Simulation summary

Cd2C3 (#12) was studied in r²SCAN, where its cell volume per atom equals 15.1 Å³/atom.
Within MS-PBEl, C40 WSi2 is found to have a cell volume per atom of 13.4 Å³/atom. As measured, WSi2 (I4/mmm) has a volume of 13.48 Å³/atom (diffraction).